At the r2SCAN meta-GGA level, Ca2Ir2Si (Immm) shows an atomic volume of 20 Å³ per atom. Measurements on Ca2Ir2Si (C2/c) find a volume of 20.21 Å³/atom (diffraction). According to r2SCAN meta-GGA, Ta3B4 (Immm) has an atomic volume of 10 Å³ per atom. Experiment gives it a volume of 10.30 Å³/atom (diffraction). At the r2SCAN meta-GGA level, BAsS3 (P2_13) shows an atomic volume of 31 Å³ per atom. According to r²SCAN+D4, AlOBr (Pca2_1) has an atomic volume of 20 Å³ per atom. At the r2SCAN meta-GGA level, YAlO3 (R-3c) shows an atomic volume of 10 Å³ per atom. In the lab, YAlO3 (P63/mmc) shows a volume of 12.34 Å³/atom (diffraction). At the HSEsol level, SrMg2As2 (P-3m1) shows an atomic volume of 24 Å³ per atom. At the DFT (PBE) level, KSnF5 (C2221) shows an atomic volume of 19 Å³ per atom. According to r²SCAN+rVV10, Cs2BaF4 (Cmce) has an atomic volume of 26 Å³ per atom. At the r2SCAN meta-GGA level, Li2P2S6 (Pnnm) shows an atomic volume of 22 Å³ per atom. In the lab, Li2P2S6 (C2/m) shows a volume of 20.67 Å³/atom (diffraction). According to HSE06 hybrid DFT, LuCuOSe (P4/nmm) has an atomic volume of 16 Å³ per atom. According to r²SCAN+U, CsFeSiO4 (F-43m) has an atomic volume of 18 Å³ per atom. At the r2SCAN meta-GGA level, Y5RhSi3 (P6_3/mcm) shows an atomic volume of 23 Å³ per atom. According to DFT (PBE), P3N5 (Imm2) has an atomic volume of 10 Å³ per atom. Experiment gives it a volume of 9.25 Å³/atom (diffraction). At the r2SCAN meta-GGA level, LaNb8N (P4/nmm) shows an atomic volume of 19 Å³ per atom. At the r2SCAN meta-GGA level, LiSb(BO3)2 (R-3) shows an atomic volume of 10 Å³ per atom. According to r²SCAN+rVV10, Tl3SbTeSe2 (Cm) has an atomic volume of 32 Å³ per atom. According to rev-vdW-DF2, LiPO2F2 (P-42_1m) has an atomic volume of 13 Å³ per atom. At the r2SCAN meta-GGA level, BaFeH8 (P4/nmm) shows an atomic volume of 9 Å³ per atom. At the r²SCAN+rVV10 level, RbNaSb2O6 (C2/m) shows an atomic volume of 17 Å³ per atom. At the r²SCAN+rVV10 level, CsAgBr2 (Cmcm) shows an atomic volume of 33 Å³ per atom. Experimentally, it has a volume of 33.86 Å³/atom (diffraction). At the DFT (PBE) level, Cs2SnF6 (P-3m1) shows an atomic volume of 21 Å³ per atom. At the r²SCAN+rVV10 level, Ba2Cd2P2Te (R-3m) shows an atomic volume of 30 Å³ per atom. At the r2SCAN meta-GGA level, ThSnN3 (Pbam) shows an atomic volume of 15 Å³ per atom. According to r2SCAN meta-GGA, HfFe2Ge2 (I4/mmm) has an atomic volume of 15 Å³ per atom. At the DFT (PBE) level, K2PtCl6-type Rb2MnF6 shows an atomic volume of 18 Å³ per atom. Experiment gives it a volume of 16.64 Å³/atom (diffraction). According to DFT (PBE), KClO4 (I41/amd) has an atomic volume of 18 Å³ per atom. Experiment gives KClO4 (Pnma) a volume of 14.80 Å³/atom (120 K, diffraction). According to r²SCAN+D3, Na2(OH)2·H2O (Cm) has an atomic volume of 8 Å³ per atom. According to DFT (PBE), MgWO4 (P63mc) has an atomic volume of 27 Å³ per atom. In experiments on MgWO4 (P2/c), the volume is 10.98 Å³/atom (diffraction). At the r²SCAN+rVV10 level, NeTl2Ca3O4 (R-3m) shows an atomic volume of 18 Å³ per atom. According to r2SCAN meta-GGA, MnWO4 (I4_1md) has an atomic volume of 11 Å³ per atom. In experiments on MnWO4 (P2/c), the volume is 11.53 Å³/atom (diffraction). At the r²SCAN+U level, CsMnO2 (I4_1/amd) shows an atomic volume of 20 Å³ per atom. According to DFT (PBE), KSiBO4 (P63) has an atomic volume of 12 Å³ per atom.